We ran PBEsol on the neutral point defect Ti_Cu in triclinic CuTiO3 (copper titanate) (No. 2) (30-atom supercell) (remark: doubtful) and found that its total magnetic moment per cell is 0.418 μ_B and its highest spin magnetic moment among all atomic sites is 0.384 μ_B.
We ran HSE06 on Sr4TiCoO8 (Cmmm) and found that its calculated widest DOS gap near the Fermi level E_F is 2.399 eV, its calculated E_LUMO − E_HOMO is 2.399 eV and its highest spin magnetic moment among all atomic sites is 0.997 μ_B.
When WMoPt2 (Pm) is calculated with HSE06, the near-Fermi-level density of states (DOS, window half-width ≈ 0.4 eV) is 0.553 states/eV per atom.
When orthorhombic Nb2MoVS8 (No. 25) is calculated with r²SCAN+D3(BJ), the near-Fermi-level density of states (DOS, window half-width ≈ 0.4 eV) is 0.353 states/eV per atom, the spin polarisation near the Fermi level is -18.07 % and the highest spin magnetic moment among all atomic sites is 1.227 μ_B.
We ran PBEsol on tetragonal Zr4PtCu (No. 97) and found that its atomic volume is 19.0 Å³ per atom.
We ran r²SCAN+SOC on orthorhombic MgHf2In3(100) (No. 65) (film 8.3 angstroms in thickness) and found that its work function φ is 4.15 eV.
When the point defect Hg_Au (next to 2 Br) in orthorhombic Au4FBr3 (No. 35) (1 out of 16) is calculated with mBEEF, the calculated widest DOS gap near the Fermi level E_F is 0.846 eV and the calculated E_LUMO − E_HOMO is 0.000 eV.
When monoclinic Cd3ZnS3Se(010) (No. 8) (film 6.1 angstroms in thickness) is calculated with PBEsol, the valence band maximum below the vacuum level is 6.03 eV.
We ran optB88-vdW on the neutral point defect Va_Ta (next to 3 S and 3 Se) in trigonal Ta2Mo2S3Se5 (No. 156) (36-atom supercell) and found that its near-Fermi-level density of states (DOS, window half-width ≈ 0.4 eV) is 0.299 states/eV per atom.
We ran MACE-MPA-0 (machine-learned potential) on tetragonal Cs3ReO4 (No. 121) and found that its E_form is -1.75 eV atom⁻¹.
We ran vdW-DF-cx on the neutral point defect Ag_i in tetragonal Sr2Ag4In3Al (No. 115) (30-atom simulation cell, with respect to the elemental phases) (remark: doubtful: it includes the strain energy of another functional's geometry) and found that its formation energy is 0.91 eV.
Experimentally, Ta2SnO6 (Cc) has a volume of 12.85 Å³/atom (diffraction). We ran r2SCAN on monoclinic Ta2SnO6 (No. 12) and found that its atomic volume is 14.5 Å³ per atom.
We ran PBEsol on orthorhombic Ti6VRh5 (No. 65) and found that its atomic volume is 14.3 Å³ per atom.
We ran PBEsol on monoclinic Cs4CrSe3S (No. 8) and found that its E_form is -0.96 eV atom⁻¹.
When monoclinic WMo3STe7 (No. 8) is calculated with HSE06, the calculated widest DOS gap near the Fermi level E_F is 1.079 eV and the calculated E_LUMO − E_HOMO is 1.079 eV.
When the neutral point defect Va_Al in antiperovskite Sm3AlC (40-atom simulation cell, with respect to the elemental phases) is calculated with PBEsol, the formation energy is 1.17 eV.
We ran r2SCAN on the point defect Hf_Zr (site 2 of 3) in trigonal Zr3TiSb2As2 (No. 156) (1 out of 12) and found that its near-Fermi-level density of states (DOS, window half-width ≈ 0.4 eV) is 0.366 states/eV per atom.
When Mo substituting for Te in alpha-TeO2 (P41212) (25% Mo) is calculated with r2SCAN (remark: doubtful: differences from other cells or methods may come from unequal k-meshes, smearings or other settings), the highest spin magnetic moment among all atomic sites is 1.186 μ_B.
We ran PBEsol+DMFT on the neutral point defect Va_In in orthorhombic CuInCrS4 (No. 74) (28-atom supercell) and found that its largest screened d-shell local moment in the paramagnetic phase is 2.448 μ_B and its largest unscreened (instantaneous) d-shell local moment is 2.873 μ_B.
When a neutral Al-on-Pd antisite (4-fold site) in La2Pd3CuAl4 (P-4m2) (30-atom cell) is calculated with r²SCAN+D3(BJ)-ATM+SOC, the near-Fermi-level density of states (DOS, window half-width ≈ 0.4 eV) is 0.629 states/eV per atom.
We ran PBEsol on a slab model of the (101) surface of MgTi2Ir2 (thickness ≈ 11 Å, indices referred to the ordered cell) and found that its near-Fermi-level density of states (DOS, window half-width ≈ 0.2 eV) is 0.759 states/eV per atom.
We ran HSE06 on cubic V2Al3(001) (No. 213) (film 10.0 angstroms in thickness) and found that its near-Fermi-level density of states (DOS, window half-width ≈ 0.2 eV) is 0.404 states/eV per atom.
We ran PBEsol on a neutral Ba vacancy (site 2 of 2) in Ba3ZrCr2O9 (P-3m1) (30-atom cell, from the pure elements) and found that its formation energy is 6.57 eV.
We ran r2SCAN on the neutral point defect Va_Pd in orthorhombic Fe3PtPd2 (No. 65) (36-atom simulation cell, with respect to the elemental phases) (remark: doubtful: it includes the strain energy of another functional's geometry) and found that its formation energy is 1.81 eV.
We ran PBEsol+SOC on the point defect As_Si (next to 4 C) in tetragonal Si2C (disilicon carbide) (No. 119) (1 out of 20) and found that its substitution energy E_sub is 2.94 eV.
We ran SevenNet-l3i5 (machine-learned potential) on tetragonal YSc4Ir5(110) (No. 123) (film 9.1 angstroms in thickness) and found that its surface energy σ is 1.14 J/m^2.
When monoclinic BiSb3Se6(100) (No. 11) (film 11.4 angstroms in thickness) is calculated with HISS+SOC, the conduction band minimum below the vacuum level is 4.47 eV.
We ran r2SCAN on ZrAlMoN3 (I4mm) and found that its near-Fermi-level density of states (DOS, window half-width ≈ 0.2 eV) is 0.440 states/eV per atom.
We ran PBEsol on orthorhombic CrGe2(001) (No. 62) (film 16.3 angstroms in thickness) and found that its work function φ is 3.95 eV.
We ran DSH on a vanadium substitutional on Sc (site 1 of 2) in rhombohedral Y3ScO6 (No. 148) (1 out of 4) and found that its calculated widest DOS gap near the Fermi level E_F is 6.434 eV, its calculated E_LUMO − E_HOMO is 6.434 eV, its total magnetic moment per cell is 2 μ_B and its highest spin magnetic moment among all atomic sites is 1.868 μ_B.
When monoclinic Y5ZrSb6 (No. 12) is calculated with r²SCAN+SOC (remark: doubtful: it includes the strain energy of another functional's geometry), the E_form is -1.30 eV atom⁻¹.
When tetragonal Au7CuAl2(100) (No. 139) (film 8.3 angstroms in thickness) is calculated with r2SCAN, the average nearest-neighbor distance ⟨d_NN⟩ is 2.588 Å, the film thickness measured between the outermost atomic centers is 6.566 Å and the minimum interatomic distance is 2.519 Å.